[SG4] Mo7Ag (P4/mmm, tetragonal): near-Fermi-level density of states (DOS, window half-width ≈ 0.4 eV) = 0.833 states/eV per atom
[r²SCAN] KNaCu2Te2(11-20) (P-3m1, trigonal), 4.4 Å film: ionisation energy = 4.2 eV
[r²SCAN] TaMoN (P4/nmm), Li substituting for Mo, 12.5% Li: unit cell dimension a = 3.068 Å, length of lattice vector c = 7.788 Å, d_avg (doped site to nearest atom) = 2.058 Å, volumetric strain based on volume per atom = -0.924 %
[DFT-LDA] V2Te (P4/nmm): near-Fermi-level density of states (DOS, window half-width ≈ 0.4 eV) = 0.851 states/eV per atom
[GGA-PBEsol] Cd6Zn2SSe7 (P3m1), neutral S interstitial, 48-atom cell: calculated largest gap near E_F = 0.407 eV, calculated ε(lowest unoccupied) − ε(highest occupied) = 0.407 eV
[SG4] Cs2BeO2(010) (C2/m, monoclinic), 8.8 Å film: ionisation energy = 2.8 eV
[r²SCAN] HfTa2Nb3C6 (P3m1, trigonal), phosphorus incorporated on the carbon sublattice (P_C) (site 5 of 6), 1 in 24: unit cell dimension a = 3.200 Å, length of lattice vector c = 15.71 Å, average distance from the dopant site to its 6 nearest neighbors = 2.449 Å, volumetric strain based on volume per atom = 1.941 %
[PET-OMat-S (machine-learned potential)] HfNbCS(11-20) (P-6m2, hexagonal), 8.3 Å film: γ_surf = 2.0 J/m2
[r2SCAN+D3(BJ)] MgPt3O8 (R-3m, rhombohedral), freestanding sheet, 1 layer: WF = 7.6 eV
[HSE12s] Ti5Te8 (C2/m, monoclinic): near-Fermi-level density of states (DOS, window half-width ≈ 0.4 eV) = 0.486 states/eV per atom
[BEEF-vdW] Ca4CuAg3Co2O4S4 (C222, orthorhombic) (remark: doubtful: it includes the strain energy of another functional's geometry): alloy formation enthalpy from the I4/mmm parent compounds Ca2Cu2CoO2S2 and Ca2Ag2CoO2S2 = 16.21 meV atom⁻¹
[HISS] wurtzite-derived Mg2PN3, rhenium incorporated on the magnesium sublattice (Re_Mg), 1 in 16: calculated largest gap near E_F = 2.836 eV, calculated ε(lowest unoccupied) − ε(highest occupied) = 2.836 eV, net spin magnetic moment per cell = 3 μ_B [experiment: undoped Mg2PN3 (Cmc21): band gap = 5.0 eV (powder, diffuse reflectance)]
[HSE] Ta4VMn5 (P4/mmm, tetragonal) (remark: doubtful: it includes the strain energy of another functional's geometry): formation energy per atom = 0.4 eV atom⁻¹
[DFT-LDA] MgCd3Te2Se2 (Cmm2, orthorhombic): hole effective mass m_h* harmonically averaged over directions = 0.204 m_e, alloy formation enthalpy from the P-43m parent compounds MgCd3Te4 and MgCd3Se4 = 13.89 meV atom⁻¹
[r²SCAN] W2RuCuAl4 (Pmm2): unit cell dimension a = 2.935 Å, unit cell dimension b = 4.345 Å, length of lattice vector c = 8.923 Å
[HSE] Hf7TiC8 (C2/m), Sc substituting for Hf (site 4 of 4), 7.14% Sc: near-Fermi-level density of states (DOS, window half-width ≈ 0.4 eV) = 0.124 states/eV per atom
[GW (G₀W₀@r2SCAN)] B3Si (Imma), Ni substituting for Si (site 1 of 2), 1 in 8 (remark: doubtful): calculated largest gap near E_F = 0.887 eV, calculated ε(lowest unoccupied) − ε(highest occupied) = 0.887 eV [experiment: undoped B3Si (Imma): band gap = 2.0 eV (diffuse reflectance)]
[r²SCAN] RhCu2Al3(11-20) (P-3m1, trigonal), 6.3 Å film: mean NN distance = 2.530 Å, vertical distance between the film's topmost and bottommost nuclei = 4.295 Å, closest atom–atom distance = 2.479 Å
[r²SCAN] TiRh5Ga4(101) (P4/mmm, tetragonal), 11.5 Å film: γ_surf = 2.2 J/m2
[MS1] MgSc6SnN8 (P-42m), neutral N vacancy (next to 1 Mg and 3 Sc), 32-atom cell: calculated ε(lowest unoccupied) − ε(highest occupied) = 0.181 eV
[N12-SX] 2H-copper aluminum dioxide: calculated band gap E_g = 3.6 eV
[N12] ThS2 (thorium disulphide) (Fm-3m, cubic), neutral native thorium interstitial (Th_i), 48-atom cell, S-rich: formation energy E_f = 5.4 eV
[r²SCAN] PtPdAgGa (P4mm, tetragonal), neutral gallium vacancy defect (Vac_Ga), 32-atom cell: near-Fermi-level density of states (DOS, window half-width ≈ 0.4 eV) = 0.261 states/eV per atom
[r²SCAN] Ti2Pt9Zn (P4/mmm, tetragonal): near-Fermi-level density of states (DOS, window half-width ≈ 0.4 eV) = 0.498 states/eV per atom
[r²SCAN] MgCd2Hg4Te7 (P1, triclinic), indium incorporated on the cadmium sublattice (In_Cd) (site 2 of 2), 1 in 4: unit cell dimension a = 4.675 Å, unit cell dimension b = 10.38 Å, length of lattice vector c = 11.36 Å, average distance from the dopant site to its 4 nearest neighbors = 2.862 Å, volumetric strain based on volume per atom = 1.314 %
[GGA-PBEsol] MgCdZn2Se4 (I-42m, tetragonal), phosphorus incorporated on the selenium sublattice (P_Se), 1 in 16: substitution energy E_sub = 2.1 eV
[PET-OMAD-S (machine-learned potential)] IrPtSi(110) (F-43m, cubic), 6.0 Å film: γ_surf = 2.3 J/m2
[r²SCAN] V3Cr (P4/mmm, tetragonal), manganese incorporated on the chromium sublattice (Mn_Cr), 1 in 8: substitution energy E_sub = -0.5 eV
[MACE-MPA-0 (machine-learned potential)] BaIrPdO6 (P312, trigonal), neutral interstitial hydrogen atom (H_i), 27-atom cell, from the pure elements: formation energy E_f = -1.2 eV
[r²SCAN] pyrite-type magnesium dioxide, bismuth incorporated on the magnesium sublattice (Bi_Mg), 1 in 16: substitution energy E_sub = 5.3 eV
[r²SCAN] YIrInGa4 (P4/mmm, tetragonal), neutral indium-on-gallium antisite (In_Ga), 28-atom cell: mean radial shift ⟨Δr⟩ of the defect's first neighbours (negative if inward) = 0.074 Å, max. displacement of host atoms = 0.091 Å
[GGA-PBEsol] RbKBi2O4(100) (C2, monoclinic), 13.1 Å film: E_vac − E_CBM = 3.1 eV